DFT results

Q: What does HSE06@PBE give for MgPdO2 (Pmna, No. 53)?
A: The calculated minimum direct energy gap is 2.926 eV.

Q: What does DFT (PBEsol) give for MnFe2PdB2 (Cmm2, No. 35)?
A: The unit-cell parameter a is 4.312 Å, the b-axis lattice constant is 7.348 Å, the unit-cell parameter c is 7.191 Å, the theoretical density is 8.590 g/cm3, the mean nearest-neighbour distance is 2.161 Å and the shortest Fe–neighbor distance in the first coordination shell is 2.091 Å.

Task: estimate the RPBE result for K2TaNbO6 (P4/mmm, No. 123) (remark: doubtful: it includes the strain energy of another functional's geometry).
Answer: E_form -2.40 eV/atom

Task: estimate the DFT (PBE) result for GeSi7 (P-43m) (-1.5% biaxial strain in the (001) plane).
Answer: minimum optical phonon frequency ω_min at the Γ point (imaginary modes negative) 115.9 cm⁻¹

Q: What does DFT (PBE) give for TiGe3O8 (C2/m, No. 12)?
A: The calculated minimum direct energy gap is 1.951 eV.

Q: What does DFT (PBEsol) give for InAlO3 (R32, No. 155) (+1.5% uniaxial strain parallel to [1-100])?
A: The strain-induced change in total energy is 1.744 meV per atom and the applied uniaxial stress (σ > 0 for tension) is 3.698 GPa.

Task: estimate the PET-OMat-S (machine-learned potential) result for W3MoSi8 (P2/m).
Answer: minimum optical phonon frequency ω_min at the Γ point (imaginary modes negative) 137.9 cm⁻¹

Q: What does DFT (PBEsol) give for RbYCdN2 (P222, No. 16) (-1.2% isotropic strain within the (100) plane)?
A: The strain-induced change in total energy is 2.204 meV per atom and the mean in-plane stress σ∥ (positive = tensile) is -1.174 GPa.

Q: What does HSEsol give for ScInGa2O6 (P3m1, No. 156) (pressure: 4 GPa)?
A: The calculated minimum direct energy gap is 3.723 eV.

Q: What does DFT (PBE) give for cubic Laves phase HfW2?
A: The unit-cell parameter a is 7.618 Å, the theoretical density is 16.41 g/cm3, the mean nearest-neighbour distance is 2.848 Å, the shortest Hf–neighbor distance in the first coordination shell is 3.158 Å and the longest center-to-vertex distance in the Hf coordination polyhedron is 3.299 Å.
Experimentally, it has a = 7.582 Å (diffraction) and a density of 16.8 g/cm³ (approximate).

Task: estimate the SevenNet-0 (machine-learned potential) result for Pb3HfNb2O9 (Cmmm, No. 65).
Answer: minimum optical phonon frequency ω_min at the Γ point (imaginary modes negative) -84.98 cm⁻¹

Q: What does DFT (PBEsol) give for Ag3In (P-3m1) (+1.2% biaxial strain in the (0001) plane)?
A: The average volume per atom is 18.4 Å^3/atom.
Experimentally, unstrained Ag3In (Pm-3m) has a volume of 17.79 Å³/atom (diffraction).

Task: estimate the DFT-LDA result for HfZrSSe3 (P3m1, No. 156) (-0.75% isotropic strain within the (0001) plane) (remark: doubtful: the gap is so narrow that the bands may be crossed or inverted).
Answer: calculated minimum direct energy gap 0.834 eV

Task: estimate the HSEsol result for rock-salt InN (Fm-3m).
Answer: calculated band gap 0.89 eV
Experiment gives InN (phase not stated) a band gap of 0.7 eV (typical value).

Q: What does SevenNet-l3i5 (machine-learned potential) give for Mo4N3 (I4/mmm) (at 4 GPa)?
A: The average volume per atom is 11.0 Å^3/atom.

Task: estimate the HSE06@PBE result for a free-standing 2D crystal of Mg2SnBr6.
Answer: calculated band gap 3.71 eV

Task: estimate the HSE06 hybrid DFT result for Al2TeSe (P-6m2) (+3% shear strain between [11-20] and [0001]) (remark: doubtful: it includes the strain energy of another functional's geometry).
Answer: strain-induced change in total energy 0.675 meV per atom

Q: What does EAM (force field) give for tetrataenite (NiFe)?
A: The minimum optical phonon frequency ω_min at the Γ point (imaginary modes negative) is 376.4 cm⁻¹.

Q: What does DFT-LDA give for Fe2CoPd (P4/mmm, No. 123)?
A: The magnetization M is 1.88 μB/atom.

Q: What does MS2 give for CaTaB4C4 (P4/m)?
A: The calculated band gap is 0.00 eV.

Task: estimate the rigid-ion Morse (force field) result for GeSiO4 (P63, No. 173) (-2% isotropic strain within the (0001) plane).
Answer: average volume per atom 18.3 Å^3/atom

Q: What does MACE-MPA-0 (machine-learned potential) give for NbSiC2 (P63mc)?
A: The average volume per atom is 12.8 Å^3/atom.

Q: What does MACE-MPA-0 (machine-learned potential) give for Sc2AlN3 (P-3m1, No. 164) (+3% strain along [1-100], no Poisson relaxation) (remark: without LO-TO splitting)?
A: The highest Γ-point phonon frequency is 662 cm⁻¹.

Task: estimate the DFT (PBE) result for matlockite-type LaOCl (+3% biaxial strain parallel to (001), zero out-of-plane strain).
Answer: calculated minimum direct energy gap 4.203 eV

Q: What does DFT (PBEsol) give for a free-standing 2D crystal of GaBCO?
A: The hole effective mass (harmonic mean over directions) is 0.391 m_e.

Task: estimate the WC result for PdNiGe2 (Pmc21, No. 26).
Answer: DOS within ~0.2 eV of EF 0.312 states/eV per atom

Task: estimate the HSE06@PBE result for HgZnS2 (Cm, No. 8) (+3% strain along [010], no Poisson relaxation).
Answer: calculated band gap 1.44 eV

Task: estimate the r2SCAN meta-GGA result for cubic CaF2 ([001], [110] shear strain component = +2.25%).
Answer: strain-induced change in total energy 0.749 meV per atom and shear stress 0.799 GPa

Q: What does DFT (PBE) give for W3Mo2 (Fmmm, No. 69)?
A: The average volume per atom is 16.0 Å^3/atom.

Q: What does HSE06 hybrid DFT give for a free-standing 2D crystal of GeSb2Te4?
A: The calculated band gap is 0.62 eV.

Q: What does PET-OMAD-S (machine-learned potential) give for a free-standing 2D crystal of YCl3 (biaxially strained in plane by +0.75%)?
A: The strain-induced change in total energy is 0.444 meV per atom and the average in-plane stress (tensile positive) is 0.183 N/m.

Task: estimate the HSE06 hybrid DFT result for MnNiP2S6 (C2, No. 5).
Answer: maximum site-projected spin moment 4.427 μ_B